{"formula": "Ru₈V", "sg": "I4/mmm, no. 139", "xc": "DFT (LDA)", "computed E_gap [eV]": 0.0}
{"formula": "NNa₉Te₃", "sg": "Pm3̄m, no. 221", "xc": "PBEsol+D3(BJ)", "E_f [eV/atom]": -0.7}
{"formula": "GaN₆Sc₄Y", "sg": "P2/m, no. 10", "case": "+4.5% uniaxial strain along [100], other dimensions held", "xc": "DFT (r2SCAN)", "me* [mₑ]": 0.30}
{"formula": "In₂IrSr", "sg": "Cmcm, no. 63", "xc": "PET-MAD-S 1.6 (machine-learned potential)", "E_f [eV/atom]": -0.5}
{"formula": "AlMnNiRh", "sg": "Pmmm, no. 47", "xc": "PBEsol+DMFT", "maximum dynamically screened moment of a d shell in the paramagnetic state [Bohr magnetons]": 3.702, "highest instantaneous on-site magnetic moment of the d electrons [Bohr magnetons]": 3.834}
{"formula": "GeMnTe₃", "sg": "R3̄, no. 148", "case": "spins alternating (0001) planes", "xc": "r2SCAN+rVV10", "remark": "doubtful: it includes the strain energy of another functional's geometry", "energy relative to the FM-initialized state [meV per Mn atom]": 110.3}
{"formula": "Au₃Co", "sg": "Pm3̄m, no. 221", "xc": "MN15-L", "remark": "not the ground state; doubtful: the run may have ended in a false, metastable or unconverged electronic or spin state", "density of electronic states g(E) within roughly 0.2 eV on either side of the Fermi level [states/eV per atom]": 1.174, "Fermi-surface average of vF [10⁵ m/s]": 2.220, "electron spin polarization in an energy window around EF [%]": -77.78, "largest atomic spin magnetic moment [Bohr magnetons]": 2.370}
{"formula": "Al₆SSe₃Te₂", "sg": "P3m1, no. 156", "xc": "HSE06+D3(BJ)", "me* [mₑ]": 0.39}
{"formula": "InPd", "sg": "Pm3̄m, no. 221", "xc": "PBEsol+SOC", "volume per atom [Å3/atom]": 17}
{"formula": "Ag8Sn2Sb", "sg": "C2/m", "xc": "DFT (r2SCAN)", "volume per atom [Å3/atom]": 21}
{"formula": "CaIrO3-type magnesium metagermanate", "case": "+2% biaxial strain in the (100) plane, other dimensions held", "xc": "rigid-ion Morse (force field)", "elastic strain energy [meV per atom]": 9.775, "mean in-plane stress (negative in compression) [GPa]": 7.859}
{"formula": "C18H10Cl2O2S2", "sg": "P-1", "case": "at 2 GPa", "xc": "HSE06+D3", "computed E_gap [eV]": 1.9, "observed": "C18H10Cl2O2S2 (P-1) at ambient pressure: optical gap 2.08 eV (295 K, optical spectroscopy)"}
{"formula": "Bi₂GeO₅", "sg": "Cmc2₁, no. 36", "xc": "MACE-MPA-0 (machine-learned potential)", "volume per atom [Å3/atom]": 15, "observed": "volume 14.46 Å³/atom (diffraction)"}
{"formula": "CuPPtTe₂", "sg": "Cmc2₁, no. 36", "xc": "optB88-vdW", "density of electronic states g(E) within roughly 0.2 eV on either side of the Fermi level [states/eV per atom]": 0.290}
{"formula": "C₈H₁₈N₂O₄", "sg": "C2/m, no. 12", "case": "at 1 GPa", "xc": "rVV10", "remark": "doubtful", "hole conductivity effective mass (directional harmonic mean) [mₑ]": 4.082}
{"formula": "magnesium telluride", "sg": "P6₃/mmc, no. 194", "case": "at 4 GPa", "xc": "AM05", "volume per atom [Å3/atom]": 30, "observed": "MgTe (P63mc) at ambient pressure: volume 33.00 Å³/atom (diffraction)"}